Computed values

formula & symmetry & system & expt. & method & remark & result \\
\hline
RuCu2Ti & F-43m & - & - & DFT (LDA) & - & formation energy from the elements -0.09 eV/atom \\
EuOH & R-3m & -4.5% (0001) biaxial strain & - & PBEsol+U & - & largest local magnetic moment (spin contribution) 5.957 μ_B \\
ordered Mg0.75Zn0.25O & Pmmm & -2.4% (001) biaxial strain & - & DFT-PBEsol & - & energy relative to the unstrained structure 13.29 meV per atom; average in-plane stress (tensile positive) -9.449 GPa \\
Cd8S6TeSe & Pm & using the Hg8S6TeSe cell parameters & - & Stillinger-Weber (force field) & without LO-TO splitting & ω_max(Γ) 373 cm-1 \\
Sb4Si3GeS4 & I-42m & - & - & rVV10 & - & cell volume per atom 22.2 Å³/atom \\
ScZrMn4 & F-43m & - & - & rev-vdW-DF2+SOC & - & electronic density of states near the Fermi level (within about 0.2 eV) 1.239 states/eV per atom; largest local magnetic moment (spin contribution) 0.526 μ_B; maximum absolute site-resolved orbital moment m_orb 0.011 μ_B \\
In4Al2AsPSb4 & C2 & at 2 GPa & - & DFT-HSE06 & - & cell volume per atom 29.1 Å³/atom \\
Ca3PBr3 & Pm-3m & - & - & DFT-PBEsol & - & hole conductivity effective mass (directional harmonic mean) 0.377 m_e; Voigt–Reuss–Hill shear modulus 25.77 GPa; VRH-averaged elastic modulus E 63.67 GPa; single-crystal elastic constant C11 95.33 GPa; single-crystal elastic constant C12 12.45 GPa \\
Hf2Zr3TiN6 & P-62m & - & - & HSEsol & - & calculated bandgap 0.00 eV \\
NaBTiO4 & I-4 & - & - & DFT-PBEsol & - & formation energy from the elements -2.64 eV/atom \\
Sr2PtCu3 & R-3m & using the Sr2PtPd3 cell parameters & - & DFT-HSE06 & - & electronic density of states near the Fermi level (within about 0.2 eV) 0.339 states/eV per atom \\
In2AlGaSe4 & P1 & - & - & DFT (LDA) & - & calculated bandgap 0.19 eV \\
MgHgZn2Se4 & P-4m2 & -4.5% (001) biaxial strain, out-of-plane dimension fixed & - & DFT-PBEsol & - & calculated bandgap 0.88 eV \\
SnGe3Si2N8 & R-3m & - & - & DFT-r2SCAN & - & unit-cell edge length a 5.788 angstrom; c 14.29 angstrom; ρ 6.067 g/cm3; avg. NN distance rNN 1.868 angstrom \\
La2Zn2AsSbO2 & P4mm & +0.8% biaxial strain in the (001) plane & - & AM05 & - & energy relative to the unstrained structure 1.035 meV per atom; average in-plane stress (tensile positive) 1.161 GPa \\
Y2BiO2 & I4/mmm & uniaxial strain ∥ [100]: +1.5% & - & DFT-r2SCAN & doubtful: the k-mesh, or the interpolation on it, may be too coarse & energy relative to the unstrained structure 0.672 meV per atom; uniaxial stress (tension positive) 0.984 GPa \\
PtSeTe & P-3m1 & -2.25% uniaxial strain along [1-100] & - & HSE06+D3(BJ) & - & lowest Γ-point phonon frequency excluding acoustic modes (imaginary reported as negative) 50.13 cm-1 \\
TiRuAl2 & F-43m & +1.2% (001) biaxial strain & - & PBEsol on HSE06 bands+SOC & - & orientation-averaged electron mobility at 300 K 165.9 cm2/V·s; average electron mobility in the strained plane at 300 K 178.5 cm2/V·s; μe at 300 K (⊥ strained plane) 140.8 cm2/V·s \\
Ag2SiS3 & Cmc2_1 & - & - & DFT-r2SCAN & - & cell volume per atom 21.3 Å³/atom \\
Y3Co2Ga & P4/mmm & - & - & HSE03 & - & net magnetization 0.26 μB per atom \\
Zn2SnSiAs4 & I-4 & - & - & DFT-HSE06 & - & calculated bandgap 1.35 eV \\
alpha-BeCl2 & Ibam & - & a = 5.285, b = 9.807, c = 5.227 Å (diffraction, on the paper's own axes), density = 1.89 g/cm³ (α' (metastable, orthorhombic body-centred, SiS2 type), X-ray) & r2SCAN+D3(BJ) & - & unit-cell edge length a 5.144 angstrom; lattice constant b 9.683 angstrom; c 5.201 angstrom; ρ 2.049 g/cm3; avg. NN distance rNN 2.026 angstrom \\
Y2SSe2 & Immm & - & - & DFT-PBEsol & - & average electron effective mass 0.39 m_e \\
Mg2ZnI6 & C2/m & using the Mg2CdI6 cell parameters & - & SCAN0 & - & calculated bandgap 4.41 eV \\
Cs2VI3F & Immm & uniaxial strain ∥ [010]: +3% & - & DFT-PBEsol & - & electronic density of states near the Fermi level (within about 0.2 eV) 0.399 states/eV per atom; spin polarization around the Fermi energy 100 %; largest local magnetic moment (spin contribution) 2.314 μ_B; energy relative to the unstrained structure 3.312 meV per atom; uniaxial stress (tension positive) 1.066 GPa \\
Ba2AgAu4As3 & P-4m2 & - & - & DFT-PBEsol & - & formation energy from the elements -0.53 eV/atom \\
W4Nb7Mo & I4/mmm & - & - & DFT-HSE06 & without LO-TO splitting & ω_max(Γ) 250 cm-1 \\
TiAl2Si & Cmcm & - & - & AM05 & - & formation energy from the elements -0.33 eV/atom \\
SiO2 & P6_322 & - & SiO2 (P42/mnm): highest zone-centre phonon = 966.2 cm⁻¹ (Raman) & DFT-r2SCAN & without LO-TO splitting & ω_max(Γ) 1269 cm-1 \\
PSF3 & Pmn21 & at 0.5 GPa & - & DD-PBE0 & - & calculated min. direct gap 8.795 eV \\
Rh7Sn & Fm-3m & - & - & DFT-r2SCAN & - & calculated bandgap 0.00 eV \\
In4BAs2PSb2 & Cm & -0.8% (001) biaxial strain & - & DFT-r2SCAN & - & energy relative to the unstrained structure 1.172 meV per atom; average in-plane stress (tensile positive) -0.883 GPa \\